Calculated properties

Within r2SCAN0, Ca(OH)2 (P-3m1) is found to have an atomic volume of 10.7 Å³ per atom. When Ca(OH)2 (P-3m1) is measured, the volume is 10.84 Å³/atom (83 K, diffraction).
tetragonal Na3MoO4Cl (P4/nmm, no. 129) was studied in revPBE+D3 (remark: D3 may have made this false), where its formation enthalpy equals -2.03 eV/atom.
Within vdW-DF3-opt2, monoclinic Ga2S3 is found to have an atomic volume of 21.6 Å³ per atom. Experiment gives it a volume of 21.34 Å³/atom (294 K, diffraction).
orthorhombic Cs2HgSn3Se8 (P2_12_12_1, no. 19) (on the r2SCAN+rVV10 structure) was studied in r2SCANh, where its computed bandgap energy equals 1.94 eV. When it is measured, the band gap is 1.96 eV (orthorhombic).
hexagonal Na2O2 (P-62m, no. 189) was studied in SCAN, where its atomic volume equals 11.9 Å³ per atom. Experiment gives it a volume of 12.40 Å³/atom (diffraction).
Within optB88-vdW, zinc-blende ZnTe is found to have a frequency of the q = 0 transverse optical mode of 170 cm-1. Experimentally, ZnTe (F-43m) has a zone-centre TO phonon of 177 cm⁻¹ (sphalerite).
Within HSE06+D3, scheelite-type EuWO4 (remark: D3 may have made this false) is found to have a unit-cell parameter a of 5.383 Å and a c-axis lattice parameter of 11.794 Å. In experiments on it, a = 5.411, c = 11.936 Å (scheelite type).
monoclinic Sn2P2S6 (Pc, no. 7) was studied in r2SCAN+D3, where its computed bandgap energy equals 2.17 eV.
B2 NiAl was studied in PBEsol, where its atomic volume equals 11.7 Å³ per atom. In experiments on it, the volume is 11.96 Å³/atom (diffraction).
Within r2SCAN+rVV10 with independent particles and G0W0's gap, defect stannite HgIn2Te4 (on the r2SCAN+rVV10 structure) (remark: at long wavelengths) is found to have a refractive index of 3.05 and a birefringence magnitude of 0.0216.
Within RPBE, tetragonal GdAg2 (I4/mmm, no. 139) is found to have a formation enthalpy of -0.29 eV/atom.
AlB2-type CrB2 was studied in PBEsol, where its local spin moment on Cr equals 1.02 μB. In experiments on it, the ordered moment is 0.5 μB (hexagonal C32 (AlB2-type), single crystal, for Cr, neutron scattering).